Calculations on Cl(Te) (site 3 of 6) in Mo1 S1 Te3 W1 (space group Pm, #6) (sublattice concentration 1/12) with r2SCAN+D3(BJ) yield an a-axis lattice constant of 6.242 angstrom, a lattice parameter b of 3.364 angstrom, a lattice constant c of 13.68 angstrom, a ⟨dNN⟩ (dopant site, 3-fold coordination) of 2.453 angstrom and a relative variation of the volume per atom of -1.411 %.
Calculations on Tl(Sn) in Cs2 S4 Sn2 Sr1 (space group C2/m, #12) (sublattice concentration 1/6) with r2SCAN yield an a-axis lattice constant of 17.97 angstrom, a lattice parameter b of 4.157 angstrom, a lattice constant c of 8.817 angstrom, a ⟨dNN⟩ (dopant site, 3-fold coordination) of 2.963 angstrom and a relative variation of the volume per atom of 0.094 %.
Calculations on Fe3 P1 W2 (space group P63/mmc, #194) with r2SCAN yield an a-axis lattice constant of 4.737 angstrom, a lattice constant c of 7.695 angstrom, a D_calc of 12.57 g cm⁻³, a nearest-neighbor distance averaged over all atoms of 2.483 angstrom and a smallest interatomic separation of 2.334 angstrom.
Calculations on Au(Cd) in Cd2 Ra1 Sb2 (space group P-3m1, #164) (sublattice concentration 1/12) with r2SCAN yield an a-axis lattice constant of 4.827 angstrom, a lattice constant c of 8.417 angstrom, a ⟨dNN⟩ (dopant site, 4-fold coordination) of 2.973 angstrom and a relative variation of the volume per atom of -0.278 %.
With r2SCAN, we obtain for C(N) (next to 4 Sc and 2 Y) in Al1 N8 Sc5 Y2 (space group C2/m, #12) (sublattice concentration 1/16) an a-axis lattice constant of 10.14 angstrom, a lattice parameter b of 4.635 angstrom, a lattice constant c of 9.161 angstrom, a ⟨dNN⟩ (dopant site, 6-fold coordination) of 2.335 angstrom and a relative variation of the volume per atom of 0.649 %.
Calculations on Co(Mn) in ordered Zr0.5Ti1.5Mn (space group P4/mmm, #123) (12.5% Co-doped) with r2SCAN yield an a-axis lattice constant of 3.003 angstrom, a lattice constant c of 10.24 angstrom, a ⟨dNN⟩ (dopant site, 8-fold coordination) of 2.583 angstrom and a relative variation of the volume per atom of -0.407 %.
Calculations on S3 Ti1 (space group P21/m, #11) with r2SCAN+rVV10 yield an a-axis lattice constant of 4.996 angstrom, a lattice parameter b of 3.403 angstrom and a lattice constant c of 8.817 angstrom. Experimentally, it has a = 4.968, b = 3.401, c = 8.81 Å (295 K, powder X-ray diffraction, on the paper's own axes).
With HSE06, we obtain for La1 O2 (space group C2/m, #12) an a-axis lattice constant of 6.800 angstrom, a lattice parameter b of 4.102 angstrom, a lattice constant c of 6.690 angstrom, a D_calc of 6.144 g cm⁻³, a nearest-neighbor distance averaged over all atoms of 2.085 angstrom and a lattice angle β of the conventional cell of 98.04 deg.
Calculations on Hf substituting for Y in Y2BiO2 (space group I4/mmm) (1 in 10) with PBEsol yield an a-axis lattice constant of 3.826 angstrom, a lattice constant c of 13.05 angstrom, a ⟨dNN⟩ (dopant site, 4-fold coordination) of 2.059 angstrom and a relative variation of the volume per atom of -2.779 %.
With r2SCAN, we obtain for Mn substituting for Al in TaCo2Al (space group Fm-3m) (1 in 8) an a-axis lattice constant of 5.925 angstrom, a ⟨dNN⟩ (dopant site, 8-fold coordination) of 2.563 angstrom and a relative variation of the volume per atom of 0.143 %.
With r2SCAN, we obtain for Ag2 Cd1 Pb1 Te4 (space group Fmm2, #42) an a-axis lattice constant of 9.249 angstrom, a lattice parameter b of 9.241 angstrom, a lattice constant c of 13.02 angstrom, a D_calc of 6.242 g cm⁻³, a nearest-neighbor distance averaged over all atoms of 2.799 angstrom and a mean interatomic distance between lead and its 4 nearest neighbouring atoms of 2.917 angstrom.
Calculations on Cs1 K1 O1 (space group C2/m, #12) with PBEsol yield an a-axis lattice constant of 13.35 angstrom, a lattice parameter b of 4.104 angstrom and a lattice constant c of 6.991 angstrom.
With r2SCAN, we obtain for Li(Zn) (5-fold site) in Ca2 Pt4 Sn1 Zn3 (space group P-4m2, #115) (sublattice concentration 1/12) an a-axis lattice constant of 4.245 angstrom, a lattice constant c of 10.69 angstrom, a ⟨dNN⟩ (dopant site, 5-fold coordination) of 2.481 angstrom and a relative variation of the volume per atom of -0.146 %.
Calculations on Be2 S1 Se4 Zn3 (space group Cm, #8) with r2SCAN yield an a-axis lattice constant of 12.70 angstrom, a lattice parameter b of 3.810 angstrom and a lattice constant c of 9.356 angstrom.
Calculations on Ge4Bi3InTe10 (space group Pm) with r2SCAN+rVV10 yield an a-axis lattice constant of 7.368 angstrom, a lattice parameter b of 4.233 angstrom and a lattice constant c of 17.79 angstrom.
With r2SCAN, we obtain for Co(Fe) (next to 4 Fe and 8 Pd) in Fe3 Ni1 Pd4 (space group C2/m, #12) (sublattice concentration 1/12) an a-axis lattice constant of 5.406 angstrom, a lattice parameter b of 5.407 angstrom, a lattice constant c of 7.852 angstrom, a ⟨dNN⟩ (dopant site, 12-fold coordination) of 2.670 angstrom and a relative variation of the volume per atom of -0.215 %.